| Compound | Space group | Case | observed | Theory | Remark | Result |
|---|---|---|---|---|---|---|
| tetragonal RuIrGeV | P4mm, no. 99 | - | - | AM05 | - | electronic density of states near the Fermi level (within about 0.2 eV) 0.840 states/eV per atom; ⟨vF⟩ 3.815 10⁵ m/s |
| cubic Ta | Im-3m, no. 229 | +1% biaxial strain in the (001) plane | unstrained Ta (Im-3m): plasma energy 6.2 eV, plasma energy 7.2 eV (295 K, Drude fit) | PBEsol | - | electronic density of states near the Fermi level (within about 0.2 eV) 1.321 states/eV per atom; ⟨vF⟩ 6.043 10⁵ m/s; polarization-averaged intraband plasma energy 8.996 eV; basal-plane Drude plasma energy ħω_p 8.906 eV; bare c-axis plasma frequency ωp,c 9.172 eV; ρ0λ averaged over transport directions 4.164 10⁻¹⁶ Ω m² |
| cubic ReO₃ | - | - | - | revPBE | - | electronic density of states near the Fermi level (within about 0.2 eV) 0.223 states/eV per atom; ⟨vF⟩ 8.581 10⁵ m/s |
| trigonal Ag₂H | P-3m1, no. 164 | - | - | PBEsol | - | electronic density of states near the Fermi level (within about 0.2 eV) 0.139 states/eV per atom; polarization-averaged intraband plasma energy 6.444 eV; basal-plane Drude plasma energy ħω_p 5.763 eV; bare c-axis plasma frequency ωp,c 7.626 eV; ρ0λ averaged over transport directions 14.54 10⁻¹⁶ Ω m²; bulk resistivity × MFP, basal plane 17.68 10⁻¹⁶ Ω m² |
| PtAl5 | P4/mmm | - | - | WC | - | electronic density of states near the Fermi level (within about 0.2 eV) 0.393 states/eV per atom |
| α-Sn | - | -2% biaxial strain in the (001) plane | - | LDA | - | electronic density of states near the Fermi level (within about 0.2 eV) 0.050 states/eV per atom; energy relative to the unstrained structure 5.946 meV atom⁻¹; average in-plane stress (tensile positive) -1.439 GPa |
| ε-HfH₂ | - | - | - | PBE | - | electronic density of states near the Fermi level (within about 0.2 eV) 0.167 states/eV per atom; ⟨vF⟩ 5.044 10⁵ m/s |
| KTaS3 | Pm-3m | - | - | PBE | - | electronic density of states near the Fermi level (within about 0.2 eV) 0.365 states/eV per atom |
| tetragonal Ti₂HfN₃ | I4/mmm, no. 139 | - | - | optB88-vdW | - | electronic density of states near the Fermi level (within about 0.2 eV) 0.382 states/eV per atom |
| rocksalt LaTe | - | - | - | PBEsol | - | electronic density of states near the Fermi level (within about 0.2 eV) 0.694 states/eV per atom; ⟨vF⟩ 6.364 10⁵ m/s; polarization-averaged intraband plasma energy 4.963 eV; ρ0λ averaged over transport directions 13.72 10⁻¹⁶ Ω m² |
| hexagonal close-packed Sr | - | - | - | r2SCAN | - | electronic density of states near the Fermi level (within about 0.2 eV) 1.246 states/eV per atom; ⟨vF⟩ 3.052 10⁵ m/s |
| L21 SnNi₂Hf | - | - | - | LDA | - | electronic density of states near the Fermi level (within about 0.2 eV) 0.506 states/eV per atom; ⟨vF⟩ 4.155 10⁵ m/s |
| LaAuGe | P63mc | - | - | PBE | doubtful | electronic density of states near the Fermi level (within about 0.2 eV) 0.180 states/eV per atom |
| LaB6 | Pm-3m | at 5 GPa | - | WC | - | electronic density of states near the Fermi level (within about 0.2 eV) 0.126 states/eV per atom |
| AlB2-type ScB2 | P6/mmm | at 6 GPa | - | PBEsol | - | electronic density of states near the Fermi level (within about 0.2 eV) 0.301 states/eV per atom; ⟨vF⟩ 6.141 10⁵ m/s; polarization-averaged intraband plasma energy 5.752 eV; basal-plane Drude plasma energy ħω_p 5.894 eV; bare c-axis plasma frequency ωp,c 5.459 eV; ρ0λ averaged over transport directions 9.492 10⁻¹⁶ Ω m² |
| L12 Pt3Pb | Pm-3m | - | - | PBEsol+SOC | - | electronic density of states near the Fermi level (within about 0.2 eV) 0.326 states/eV per atom; ⟨vF⟩ 2.462 10⁵ m/s |
| rocksalt LaS | - | -2% biaxial strain in the (001) plane | - | WC | - | electronic density of states near the Fermi level (within about 0.2 eV) 0.532 states/eV per atom; ⟨vF⟩ 7.274 10⁵ m/s |
| rocksalt NbC | - | +1.5% uniaxial strain along [001] | - | PBEsol | - | electronic density of states near the Fermi level (within about 0.2 eV) 0.366 states/eV per atom; ⟨vF⟩ 8.098 10⁵ m/s; polarization-averaged intraband plasma energy 7.514 eV; basal-plane Drude plasma energy ħω_p 7.556 eV; bare c-axis plasma frequency ωp,c 7.429 eV; ρ0λ averaged over transport directions 7.129 10⁻¹⁶ Ω m² |
| In2BAs2Sb | I-4m2 | - | - | revPBE+D3(BJ) | - | electronic density of states near the Fermi level (within about 0.2 eV) 0.200 states/eV per atom |
| cubic Ru₃Zr | Pm-3m, no. 221 | - | - | PW91 | - | electronic density of states near the Fermi level (within about 0.2 eV) 1.132 states/eV per atom; ⟨vF⟩ 4.511 10⁵ m/s |
| fcc Ir | Fm-3m, no. 225 | - | Ir (Fm-3m): product of resistivity and mean free path 3.8 10⁻¹⁶ Ω m² (film, 295 K, by Fuchs' model, Fuchs-Sondheimer fit of resistivity against thickness) | PBEsol | - | electronic density of states near the Fermi level (within about 0.2 eV) 0.895 states/eV per atom; ⟨vF⟩ 8.023 10⁵ m/s; polarization-averaged intraband plasma energy 10.76 eV; ρ0λ averaged over transport directions 3.668 10⁻¹⁶ Ω m² |
| tetragonal CuCaO₂ | P4/mmm, no. 123 | - | - | PW91 | - | electronic density of states near the Fermi level (within about 0.2 eV) 0.174 states/eV per atom; ⟨vF⟩ 6.733 10⁵ m/s |
| rhombohedral TiTaC₂ | R-3m, no. 166 | - | - | LDA | - | electronic density of states near the Fermi level (within about 0.2 eV) 0.289 states/eV per atom; ⟨vF⟩ 6.801 10⁵ m/s |
| LuNi2 Laves phase | Fd-3m | - | - | PBE | - | electronic density of states near the Fermi level (within about 0.2 eV) 0.667 states/eV per atom |
| tetragonal CuMo | P4/mmm, no. 123 | - | - | PBE | - | electronic density of states near the Fermi level (within about 0.2 eV) 0.721 states/eV per atom; ⟨vF⟩ 5.550 10⁵ m/s |
| tetragonal CaSi₂ | I4/mmm, no. 139 | - | - | PBEsol | - | electronic density of states near the Fermi level (within about 0.2 eV) 0.405 states/eV per atom; ⟨vF⟩ 6.788 10⁵ m/s |
| 1T-TiLiS₂ | P-3m1, no. 164 | +1.6% biaxial strain in the (11-20) plane, other dimensions held | - | PBEsol | - | electronic density of states near the Fermi level (within about 0.2 eV) 0.504 states/eV per atom; ⟨vF⟩ 3.775 10⁵ m/s; polarization-averaged intraband plasma energy 3.790 eV; ρ0λ averaged over transport directions 14.62 10⁻¹⁶ Ω m²; energy relative to the unstrained structure 4.127 meV atom⁻¹; average in-plane stress (tensile positive) 2.568 GPa |
| hcp Zn | P6₃/mmc, no. 194 | +2.4% uniaxial strain along [11-20] | - | PBE | - | electronic density of states near the Fermi level (within about 0.2 eV) 0.224 states/eV per atom; ⟨vF⟩ 12.96 10⁵ m/s |
| cubic ScH₂ | Fm-3m, no. 225 | on the lattice of TiH2 | - | PBEsol | - | electronic density of states near the Fermi level (within about 0.2 eV) 0.189 states/eV per atom; ⟨vF⟩ 6.535 10⁵ m/s; polarization-averaged intraband plasma energy 5.573 eV; ρ0λ averaged over transport directions 10.54 10⁻¹⁶ Ω m² |
| hexagonal MoVN₂ | P-6m2, no. 187 | - | - | LDA | - | electronic density of states near the Fermi level (within about 0.2 eV) 0.534 states/eV per atom |
| Co2ZrSi2 | I4/mmm | - | - | rev-vdW-DF2 | - | electronic density of states near the Fermi level (within about 0.2 eV) 0.519 states/eV per atom |
| HfNbC2 | P4/mmm | - | - | PBEsol | - | electronic density of states near the Fermi level (within about 0.2 eV) 0.298 states/eV per atom; ⟨vF⟩ 7.072 10⁵ m/s; shear modulus (VRH average) 212.3 GPa; isotropic Young's modulus in the Voigt–Reuss–Hill (VRH) scheme 510.1 GPa; C11 549.3 GPa; C12 189.6 GPa |